Calculated properties

At the DFT-PBEsol level, In₂B₂P₃Sb (Cmm2, orthorhombic) shows a density ρ of 5.043 g cm⁻³, an average nearest-neighbor distance of 2.160 Å, a lattice parameter a of 6.492 Å, a unit-cell parameter b of 7.505 Å, a c-axis lattice parameter of 6.298 Å and an average B-site bond length (4 nearest neighbors) of 2.078 Å.

At the DFT-PBEsol level, cubic CsPbBr3 (Pm-3m) shows a density ρ of 4.743 g cm⁻³, an average nearest-neighbor distance of 3.182 Å, a lattice parameter a of 5.877 Å and an average Br-site bond length (2 nearest neighbors) of 2.939 Å. As measured, it has a = 5.87 Å (diffraction). As measured, CsPbBr3 (orthorhombic, Pnma) has a density of 4.86 g/cm³.